[HSE06+D3(BJ)] WMoSSe3 (Pmm2), Cl substituting for S, 1 in 8 (remark: doubtful): calculated largest spacing between adjacent energy levels near the Fermi level = 0.625 eV
[DFT-HSE06] Bi2OS2 (Cmc2_1), neutral S-site vacancy (V_S) (9-fold site), periodic cell with 30 atoms: calculated largest spacing between adjacent energy levels near the Fermi level = 0.948 eV, calculated gap between the highest occupied and lowest unoccupied levels = 0.948 eV; vs lab value: undoped Bi2OS2 (tetragonal layered, CeOBiS2 type, P4/nmm): band gap = 0.99 eV (powder, diffuse reflectance)
[DD-RSH-CAM] titanium(IV) oxide(B), vanadium-for-Ti substitution (5-fold site), 1 out of 12: calculated largest spacing between adjacent energy levels near the Fermi level = 5.356 eV, calculated gap between the highest occupied and lowest unoccupied levels = 5.356 eV, total magnetization of the cell = 1 Bohr magnetons, maximum spin magnetic moment on a single atom = 0.818 Bohr magnetons; vs lab value: TiO2 (TiO2 (B), C2/m): band gap = 3.0 eV (n-type)
[HSE06+D3(BJ)] Sn3GeSSe7 (Cm): calculated largest spacing between adjacent energy levels near the Fermi level = 0.953 eV, calculated gap between the highest occupied and lowest unoccupied levels = 0.953 eV
[r²SCAN+D4] B3N2P (C222), neutral P-on-B antisite defect (P_B) (next to 3 N and 1 P), periodic cell with 24 atoms: calculated largest spacing between adjacent energy levels near the Fermi level = 1.605 eV, calculated gap between the highest occupied and lowest unoccupied levels = 1.605 eV
[TASK] In3AlP2As2 (C2): calculated largest spacing between adjacent energy levels near the Fermi level = 1.863 eV, calculated gap between the highest occupied and lowest unoccupied levels = 1.863 eV
[DFT-HSE06] Cs2AgInCl6 (I4/mmm): calculated largest spacing between adjacent energy levels near the Fermi level = 2.575 eV, calculated gap between the highest occupied and lowest unoccupied levels = 2.575 eV
[DD-r²SCANH] In5Ga3Se5S3 (P3m1), Hg-for-Ga substitution (Hg_Ga) (site 2 of 3), 11.1% Hg doping: calculated largest spacing between adjacent energy levels near the Fermi level = 0.828 eV, calculated gap between the highest occupied and lowest unoccupied levels = 0.185 eV, maximum spin magnetic moment on a single atom = 0.083 Bohr magnetons
[HSE06@PBE] Bi2Sb2STe5, sheet: calculated largest spacing between adjacent energy levels near the Fermi level = 1.021 eV, calculated gap between the highest occupied and lowest unoccupied levels = 1.021 eV
[HSE12] InAlP2 (Pm): calculated largest spacing between adjacent energy levels near the Fermi level = 2.474 eV, calculated gap between the highest occupied and lowest unoccupied levels = 2.474 eV; vs lab value: In0.5Al0.5P (zincblende random alloy, F-43m): smallest direct gap = 2.6 eV (film, low-temperature optical absorption)
[HSE12] YSc6InN8 (R3m), neutral Sc-site vacancy (V_Sc) (site 5 of 6), periodic cell with 48 atoms (remark: doubtful: the moment doesn't fit the electron count, so bands are partly filled on this k-mesh): calculated largest spacing between adjacent energy levels near the Fermi level = 1.032 eV, calculated gap between the highest occupied and lowest unoccupied levels = 0.000 eV, total magnetization of the cell = 2.555 Bohr magnetons, maximum spin magnetic moment on a single atom = 0.575 Bohr magnetons
[HISS] Mg2Ga3AlO8 (C2/m), neutral Ga-site vacancy (V_Ga) (6-fold site), periodic cell with 28 atoms: calculated largest spacing between adjacent energy levels near the Fermi level = 2.756 eV, calculated gap between the highest occupied and lowest unoccupied levels = 0.000 eV, total magnetization of the cell = 3 Bohr magnetons, maximum spin magnetic moment on a single atom = 0.717 Bohr magnetons
[TASK] MgInBi (F-43m): calculated largest spacing between adjacent energy levels near the Fermi level = 0.327 eV, calculated gap between the highest occupied and lowest unoccupied levels = 0.327 eV
[HSE06+D3(BJ)] β-gallium monoselenide (P6_3/mmc), B-for-Se substitution (B_Se), 1 out of 16: calculated largest spacing between adjacent energy levels near the Fermi level = 1.100 eV, calculated gap between the highest occupied and lowest unoccupied levels = 0.000 eV, maximum spin magnetic moment on a single atom = 0.059 Bohr magnetons; vs lab value: undoped GaSe (hexagonal, P63/mmc): band gap = 2.09 eV
[DFT-HSE06] In7NiSe8 (P3m1), close pair (remark: doubtful): calculated largest spacing between adjacent energy levels near the Fermi level = 0.801 eV
[GW (G0W0@r²SCAN)] beta-cadmium(II) oxalate: calculated largest spacing between adjacent energy levels near the Fermi level = 6.076 eV, calculated gap between the highest occupied and lowest unoccupied levels = 6.076 eV